First-principles data

DFT (r2SCAN) gives rock-salt CaO (space group Fm-3m) a volume per atom of 14 Å3/atom. Measurements on it find a volume of 13.92 Å³/atom (300 K, diffraction).
DFT-LDA predicts that La<sub>8</sub>Se<sub>3</sub>O (space group Cm, no. 8) has a density of electronic states g(E) within roughly 0.4 eV on either side of the Fermi level of 1.186 states/eV per atom.
DFT (r2SCAN) predicts that GaAlS<sub>2</sub>Te (space group Cc, no. 9) has a ΔE<sub>f</sub> of -0.9 eV per atom.
hybrid DFT (HSE06) predicts that Sn<sub>2</sub>Si<sub>2</sub>CGe<sub>3</sub> (space group Pmm2, no. 25) has a density of electronic states g(E) within roughly 0.2 eV on either side of the Fermi level of 0.064 states/eV per atom.
DFT (r2SCAN) gives MoLiRb<sub>2</sub>F<sub>6</sub> (space group Fm-3m, no. 225) a ΔE<sub>f</sub> of -3.0 eV per atom.
optB88-vdW gives SnPb3C2Ge2 (space group Pmm2) (+1.6% biaxial strain in the (001) plane, other dimensions held) a density of electronic states g(E) within roughly 0.2 eV on either side of the Fermi level of 0.298 states/eV per atom.
DFT-LDA gives GaSiSb (space group P-3m1, no. 164) a volume per atom of 25 Å3/atom.
evGW@r2SCAN gives CaN<sub>2</sub>Cl<sub>2</sub> (space group C2/m, no. 12) (+2.4% biaxial strain in the (001) plane, other dimensions held) a calculated E<sub>g</sub> (direct) of 10.92 eV.
DFT (PBEsol) predicts that GaZn<sub>2</sub>Ag (space group R3m, no. 160) (+3.38% shear strain between [1-100] and [11-20]) has a calculated electronic band gap of 0.0 eV.
DFT (PBEsol) predicts that TlBa<sub>2</sub>SbO<sub>6</sub> (space group I4/m, no. 87) (remark: doubtful: the cell is unstable against strain in DFT) has an elastic constant C<sub>11</sub> of 199.8 GPa, an elastic constant C<sub>12</sub> of 83.25 GPa, an elastic constant C<sub>13</sub> of 90.85 GPa, an elastic constant C<sub>33</sub> of 191.5 GPa and an elastic constant C<sub>44</sub> of -95.53 GPa.
PET-OMat-S (machine-learned potential) gives BeCd2Zn2Te5 (space group R3m) an elastic constant C<sub>44</sub> of 15.93 GPa, a ν<sub>VRH</sub> of 0.306, a longitudinal sound speed in the polycrystalline material of 3.437 km s⁻¹, an aggregate shear-wave velocity V<sub>S</sub> of 1.818 km s⁻¹ and a Debye temperature (elastic) of 193.1 K.
DFT (PBEsol) gives BiAuF<sub>4</sub> (space group I4<sub>1</sub>/amd, no. 141) a harmonic mean of the directional hole effective masses of 5.394 m_e.
B1WC gives MoN2 (space group P-6m2) a volume per atom of 9 Å3/atom.
DFT-LDA gives CaCdBr2 (space group R-3m) a volume per atom of 35 Å3/atom.
DFT (r2SCAN) predicts that zircon-type ZrSiO<sub>4</sub> (+3% biaxial strain in the (110) plane) has an energy relative to the unstrained structure of 19.45 meV per atom and a mean in-plane stress σ<sub>∥</sub> (positive = tensile) of 9.296 GPa.
LDA+U gives SnTiCu<sub>2</sub>O<sub>6</sub> (space group Pmm2, no. 25) (remark: not the ground state) a highest spin moment of any atom of 0.647 μ_B.